crystal & symmetry & system & method & remark & result & expt. \\
\hline
pyrophanite (MnTiO3) & - & - & AM05 & - & computed least direct gap 1.28 eV & - \\
tetragonal CsAuCl3 perovskite & I4/mmm & - & HSEsol & - & computed least direct gap 1.57 eV & - \\
rock-salt YbP & - & - & GGA-PBE & - & bulk modulus 66 GPa & bulk modulus 104 GPa (295 K, synchrotron powder X-ray diffraction under pressure) \\
KH3Se2O6 & Pbcn & - & vdW-DF3-opt2 & - & volume 12.8 Å³/atom & - \\
L12 CoPt3 & - & - & LDA & - & lattice constant a 3.801 Å & a = 3.831 Å (Cu3Au (L1_2) type, ordered at 700 C) \\
LaRh & Cmcm & - & GGA-PBEsol & - & lattice constant a 3.929 Å; lattice constant b 11.211 Å; lattice constant c 4.107 Å & - \\
CoBr2 & P-3m1 & based on the r2SCAN crystal structure & HSE & on the structure from r²SCAN & electronic permittivity 3.84 & - \\
Ni3Sn4 & C2/m & - & vdW-DF-cx & - & formation energy -0.26 eV/atom & formation enthalpy -168 kJ/mol, or -0.249 eV per atom \\
zinc-blende InP & - & - & GGA-PBE & of the electrons alone, at long wavelengths & refractive index 3.44; birefringence 0.000 & refractive index 3.37 \\
sylvanite AgAuTe4 & - & - & r²SCAN+rVV10, corrected for spin-orbit coupling & - & formation energy -0.07 eV/atom & - \\
zinc-blende BP & - & - & RPBE & of the electrons alone, at long wavelengths & refractive index 3.02; birefringence 0.000 & refractive index 2.98 (single crystal, Brewster angle at 778 nm) \\
YGa & Cmcm & - & r²SCAN+D3 & - & lattice constant a 4.297 Å; lattice constant b 10.816 Å; lattice constant c 4.050 Å & a = 4.302, b = 10.86, c = 4.073 Å (on the paper's own axes) \\
HgCr2S4 & Fd-3m & - & r²SCANh & - & spin moment of Cr 2.85 μB & ordered moment 2.71 μB (for Cr, 4.2 K) \\
RbCuZrS3 & Cmcm & - & r²SCAN & - & volume 22.9 Å³/atom & - \\
Ti5Ge3 & P6_3/mcm & - & PET-OMat (a learned potential that was trained on PBE), at its own relaxed structure and not DFT's & - & formation energy -0.70 eV/atom & formation enthalpy -558 kJ/mol (give or take 0.052, by the third law with an estimated entropy, at 298 K, by Knudsen effusion mass spectrometry) \\
rock-salt NaCl & Fm-3m & - & HSEsol & - & bulk modulus 27 GPa & bulk modulus 23.8 GPa (302 K, ultrasonic) \\
PbHfO3 & Pbam & - & GGA-PBE & - & volume 14.5 Å³/atom & volume 14.10 Å³/atom (100 K, diffraction) \\
RbBiGeS4 & P2_1/c & - & optB86b-vdW & - & volume 26.9 Å³/atom & volume 27.41 Å³/atom (153 K, diffraction) \\
rhombohedral SbI3 & - & - & HSE06+D3 & - & computed band gap 2.56 eV & band gap 2.3 eV \\
SmAlO3 perovskite & - & - & r²SCAN & - & isotropic shear modulus 125 GPa; isotropic Young's modulus 309 GPa; isotropic Poisson's ratio 0.242; elastic constant C11 314 GPa; elastic constant C12 109 GPa; elastic constant C13 115 GPa & shear modulus 123 GPa (perovskite, isotropic aggregate value) \\
PtSe2 & P-3m1 & - & B3LYP & it relaxed far from the starting structure & computed least direct gap 2.44 eV & - \\
K3Mo10O30 & C2/m & - & vdW-DF3-opt2 & - & net magnetic moment 0.00 μB/atom & - \\
Bi2O2Se & I4/mmm & - & HSE06, corrected for spin-orbit coupling & - & computed band gap 0.87 eV & - \\
lacunar spinel AlV4S8 & F-43m & - & GGA-PBEsol & - & net magnetic moment 0.04 μB/atom & - \\
Si-I & - & - & HSEsol & without LO-TO splitting & highest zone-center phonon frequency 532 cm-1 & highest zone-centre phonon 520 cm⁻¹ (diamond cubic, single crystal, micro-Raman) \\
CoGa2O4 & Imma & - & HSE & - & volume 10.2 Å³/atom & - \\
LaAu & Pnma & - & AM05 & - & lattice constant a 7.520 Å; lattice constant b 4.814 Å; lattice constant c 5.870 Å & a = 7.605 Å (single crystal, 295 K, single-crystal X-ray diffraction, on the paper's own axes) \\
alpha-Fe2O3 & - & - & r²SCAN+D3 & - & volume 9.9 Å³/atom & volume 10.06 Å³/atom (diffraction) \\
C15 HfCo2 & Fd-3m & - & GGA-PBEsol & - & volume 12.9 Å³/atom & volume 13.68 Å³/atom (diffraction) \\
Y-123 (Ba2YCu3O7) & - & - & r²SCAN & - & isotropic shear modulus 65.3 GPa; isotropic Young's modulus 167 GPa; isotropic Poisson's ratio 0.280; elastic constant C11 239 GPa; elastic constant C12 127 GPa; elastic constant C13 67.8 GPa & shear modulus 63.09 GPa (powder, 0 K, ultrasonic pulse-echo), Young's modulus 157.9 GPa (powder, 0 K, ultrasonic pulse-echo), Poisson's ratio 0.26 \\
half-Heusler TiNiSn & - & - & PET-OMAD, Reuss's bound at 300 K, on a structure that the potential relaxed and DFT didn't & - & bulk modulus 123 GPa & bulk modulus 124.9 GPa \\
chalcopyrite ZnSiP2 & - & - & GGA-PBEsol & - & lattice constant a 5.353 Å; lattice constant c 10.444 Å & a = 5.4, c = 10.44 Å \\